In experiments on Sb2Se3 (orthorhombic, Pbnm setting, Pnma), the ionisation energy is 5.13 eV ((100) face, XPS valence band edge and secondary electron cut-off). Calculations on a two-dimensional (2D) nanosheet of orthorhombic Sb2Se3 (2L) with rev-vdW-DF2 yield an ionisation energy of 5.21 eV.